First-principles data

* ZrVSe4 [Pc], -2.4% biaxial strain in the (001) plane: DFT (PBEsol) lattice constant a 6.085 Å, lattice constant b 6.169 Å, lattice constant c 6.687 Å, density 6.139 g/cm³, mean distance to the nearest neighbour 2.500 Å, shortest distance from Se to its first shell of neighbours 2.383 Å
* Y3ScO6 [R3], -0.5% biaxial strain in the (10-10) plane: DFT (PBEsol) lattice constant a 5.658 Å, lattice constant c 14.61 Å, density 5.038 g/cm³, mean distance to the nearest neighbour 2.152 Å, shortest distance from O to its first shell of neighbours 2.086 Å, longest distance from O to its first shell of neighbours 2.343 Å
* Ge$_{7}$Se$_{6}$Te [C2/m], at 4.5 GPa: r2SCAN meta-GGA lattice constant a 17.11 Å, lattice constant b 3.928 Å, lattice constant c 9.591 Å, density 6.166 g/cm³, mean distance to the nearest neighbour 2.743 Å, change in volume -6.509 %
* Li$_{4}$ZrS$_{3}$O [Cmc2$_{1}$]: DFT (PBE) lattice constant a 9.776 Å, lattice constant b 8.813 Å, lattice constant c 7.411 Å, density 2.405 g/cm³, mean distance to the nearest neighbour 2.161 Å, shortest distance from O to its first shell of neighbours 1.969 Å
* ordered Sn$_{0.25}$Ge$_{0.25}$Si$_{0.5}$O$_{2}$ [Pm]: DFT (PBEsol) lattice constant a 4.361 Å, lattice constant b 2.867 Å, lattice constant c 8.891 Å, density 5.609 g/cm³, mean distance to the nearest neighbour 1.834 Å, β of the conventional cell 90.09 °
* Ga$_{2}$AlN$_{3}$ [I$\bar{4}$m2]: DFT (PBE) lattice constant a 3.185 Å, lattice constant c 13.47 Å, density 5.068 g/cm³, mean distance to the nearest neighbour 1.938 Å
* CaMg$_{2}$Sb$_{2}$ [P$\bar{3}$m1], +0.75% biaxial strain in the (0001) plane: DFT (PBEsol) lattice constant a 4.677 Å, lattice constant c 7.426 Å, density 3.921 g/cm³, mean distance to the nearest neighbour 2.934 Å, shortest distance from Mg to its first shell of neighbours 2.857 Å, longest distance from Mg to its first shell of neighbours 2.909 Å [lab value: unstrained CaMg2Sb2 (Al2CaSi2 type, P-3m1): a = 4.66, c = 7.58 Å (X-ray diffraction), density 3.95 g/cm³ (direct density measurement)]
* Cr6Fe11C5 [C2/m]: DFT (PBE) lattice constant a 10.35 Å, lattice constant b 7.374 Å, lattice constant c 6.281 Å, β of the conventional cell 119.4 °
* Ba3HfTi2O9 [Pmm2]: r2SCAN meta-GGA lattice constant a 4.061 Å, lattice constant b 12.07 Å, lattice constant c 4.132 Å, density 6.806 g/cm³, mean distance to the nearest neighbour 2.124 Å, shortest distance from O to its first shell of neighbours 1.835 Å
* SbNiSe$_{3}$ [C2/m], at 4.5 GPa: rVV10 lattice constant a 6.713 Å, lattice constant b 11.31 Å, lattice constant c 6.261 Å, density 6.328 g/cm³, mean distance to the nearest neighbour 2.497 Å
* ordered Hf$_{0.5}$Ti$_{0.5}$Si [P2$_{1}$/m], -1.6% uniaxial strain along [100]: DFT (PBE) lattice constant a 5.059 Å, lattice constant b 3.725 Å, lattice constant c 6.780 Å, density 7.345 g/cm³, mean distance to the nearest neighbour 2.527 Å, shortest distance from Ti to its first shell of neighbours 2.603 Å
* ordered Ge$_{0.5}$Si$_{0.5}$O$_{2}$ [C2], -0.75% biaxial strain in the (001) plane: DFT (PBEsol) lattice constant a 8.844 Å, lattice constant b 4.998 Å, lattice constant c 8.452 Å, density 2.929 g/cm³, mean distance to the nearest neighbour 1.687 Å, shortest distance from Ge to its first shell of neighbours 1.758 Å
* W4GaAlC2 [P-6m2]: DFT (PBEsol) lattice constant a 3.004 Å, lattice constant c 13.41 Å, density 13.57 g/cm³, mean distance to the nearest neighbour 2.275 Å, shortest distance from W to its first shell of neighbours 2.114 Å, longest distance from W to its first shell of neighbours 2.114 Å
* ordered Hf$_{0.5}$Ti$_{0.5}$RuO$_{4}$ [P2/m], -1.2% uniaxial strain along [100]: r2SCAN meta-GGA lattice constant a 4.567 Å, lattice constant b 3.106 Å, lattice constant c 9.325 Å, density 6.986 g/cm³, mean distance to the nearest neighbour 1.983 Å, shortest distance from Ti to its first shell of neighbours 1.984 Å
* BaV$_{3}$Mn$_{4}$O$_{12}$ [P1]: PBE+U lattice constant a 6.385 Å, lattice constant b 6.763 Å, lattice constant c 6.764 Å
* SnSi3 [R3m], +0.75% biaxial strain in the (0001) plane: DFT (PBEsol) lattice constant a 4.065 Å, lattice constant c 39.56 Å, density 3.572 g/cm³, mean distance to the nearest neighbour 2.432 Å, shortest distance from Sn to its first shell of neighbours 2.535 Å, longest distance from Sn to its first shell of neighbours 2.598 Å
* ordered Ga$_{0.5}$Al$_{0.5}$N [P3m1], -1% biaxial strain in the (0001) plane: DFT (PBE) lattice constant a 3.142 Å, lattice constant c 20.64 Å, density 4.697 g/cm³, mean distance to the nearest neighbour 1.919 Å, shortest distance from Al to its first shell of neighbours 1.905 Å, longest distance from Al to its first shell of neighbours 1.911 Å
* TiNbN$_{2}$ [P4/mmm]: DFT (PBEsol) lattice constant a 3.047 Å, lattice constant c 4.284 Å, density 7.044 g/cm³, mean distance to the nearest neighbour 2.142 Å, shortest distance from N to its first shell of neighbours 2.142 Å, longest distance from N to its first shell of neighbours 2.155 Å
* GdNi4Sn2 [P42/mnm]: PBE+U lattice constant a 7.553 Å, lattice constant c 4.076 Å
* PbCd$_{2}$S$_{3}$ [Cc], -1.2% uniaxial strain along [010]: DFT (PBEsol) lattice constant a 7.441 Å, lattice constant b 13.43 Å, lattice constant c 6.987 Å, density 5.378 g/cm³, mean distance to the nearest neighbour 2.556 Å, shortest distance from Cd to its first shell of neighbours 2.520 Å
* Rb5Cl4I [P4/mmm], at 1.5 GPa: DFT (PBE) lattice constant a 9.316 Å, lattice constant c 4.100 Å, density 3.248 g/cm³, mean distance to the nearest neighbour 3.304 Å, shortest distance from Cl to its first shell of neighbours 3.246 Å, longest distance from Cl to its first shell of neighbours 4.100 Å
* Ti$_{4}$AlN$_{3}$ MAX phase, +1.5% uniaxial strain along [0001]: DFT (PBEsol) lattice constant a 2.956 Å, lattice constant c 23.62 Å, density 4.840 g/cm³, mean distance to the nearest neighbour 2.172 Å, shortest distance from Al to its first shell of neighbours 2.850 Å, longest distance from Al to its first shell of neighbours 2.956 Å [lab value: unstrained Ti4AlN3 (413 MAX phase, P63/mmc): density 4.7 g/cm³; unstrained Ti4AlN3 (P63/mmc): a = 2.988, c = 23.372 Å (Rietveld refinement of neutron and X-ray powder diffraction)]
* WMoCuAl$_{5}$ [P4/mmm]: DFT (PBEsol) lattice constant a 3.755 Å, lattice constant c 8.178 Å, density 6.887 g/cm³, mean distance to the nearest neighbour 2.655 Å, shortest distance from Al to its first shell of neighbours 2.655 Å, longest distance from Al to its first shell of neighbours 2.847 Å
* Ca$_{3}$GdRh$_{20}$Sb$_{6}$ [R3m]: PBE+U lattice constant a 5.313 Å, lattice constant c 64.94 Å